Computed values

BN in P-6m2, sheared by +2.25% between the [1-100] and [0001] axes by HSE03 → calculated energy band gap 5.42 eV; vs experiment: unstrained BN (P-6m2): optical gap = 6.04 eV (deep-UV cryogenic micro-photoluminescence of the exciton)
MgO in Fm-3m by PBE+D2 → calculated energy band gap 4.78 eV; vs experiment: band gap = 7.6 eV
AlB2-type LuB2 by DFT (PBE) → calculated energy band gap 0.00 eV
GeSi2N4 in Pm, at 5 GPa by B3LYP → calculated energy band gap 5.72 eV
C3Si5 in P3m1 by PBE0 → calculated energy band gap 0.00 eV
Hf2SnPtS8 in P2/m by GW (G₀W₀@PBE) → calculated energy band gap 1.43 eV
ordered W0.5Mo0.5Ge0.5Si1.5 in Cm, +1.5% [100] uniaxial strain by MS2 → calculated energy band gap 0.00 eV
AuPd2Ge in Fm-3m by DFT (PBE) → calculated energy band gap 0.00 eV
Y2Ga5BN8 in P3m1, under 9 GPa pressure by HSE06@PBE → calculated energy band gap 2.53 eV
ordered InP0.5Sb0.5 in P3m1 by RPBE → calculated energy band gap 0.00 eV
LaCuS2 in P2_1/c, -1% [010] uniaxial strain by HSE06 hybrid DFT → calculated energy band gap 2.25 eV
beta-MgCl2, ε_biax = +0.5% in the (0001) plane by rVV10 → calculated energy band gap 5.03 eV; vs experiment: unstrained MgCl2 (R-3m): band gap = 7.5 eV (estimated from Cl K X-ray emission and absorption spectra)